{"compound": "VCo6Ge", "space_group": "P4/mmm", "method": "PET-OMat-S (machine-learned potential)", "volume [Å³/atom]": 11}
{"compound": "orthorhombic silicon disulfide", "system": "-3% biaxial strain parallel to (010)", "method": "HSE06+D3", "volume [Å³/atom]": 25, "observed": "unstrained SiS2 (Ibam): volume 24.65 Å³/atom (diffraction)"}
{"compound": "Ge3Si2C", "space_group": "Cm", "system": "-1% biaxial strain parallel to (001)", "method": "PBEsol", "volume [Å³/atom]": 17}
{"compound": "CaYCu2Ga4", "space_group": "Amm2", "method": "PET-MAD-S 1.6 (machine-learned potential)", "volume [Å³/atom]": 18}
{"compound": "In4GaBN6", "space_group": "P3", "method": "AM05", "volume [Å³/atom]": 13}
{"compound": "stannite Cu2ZnGeTe4", "system": "+1% biaxial strain parallel to (110)", "method": "N12", "volume [Å³/atom]": 27}
{"compound": "C28H14O6", "space_group": "P21/c", "method": "r2SCAN+D3(BJ)", "volume [Å³/atom]": 10, "observed": "volume 10.24 Å³/atom (diffraction)"}
{"compound": "RbSbF4", "space_group": "C2", "method": "r²SCAN", "volume [Å³/atom]": 19}
{"compound": "barium hexafluorozirconate", "space_group": "Fm-3m", "system": "-0.75% biaxial strain parallel to (110)", "method": "HSE06", "volume [Å³/atom]": 24, "observed": "unstrained BaZrF6 (Cmme): volume 15.02 Å³/atom (293 K, diffraction)"}
{"compound": "MgPb2Zn3Te6", "space_group": "Pmm2", "method": "PBEsol", "volume [Å³/atom]": 34}
{"compound": "Cd6MgZnS6Se2", "space_group": "Fmm2", "system": "+3.6% biaxial strain parallel to (010)", "method": "PET-MAD-S 1.6 (machine-learned potential)", "volume [Å³/atom]": 26}
{"compound": "BaPbHf2O6", "space_group": "Pmm2", "method": "PBEsol", "volume [Å³/atom]": 14}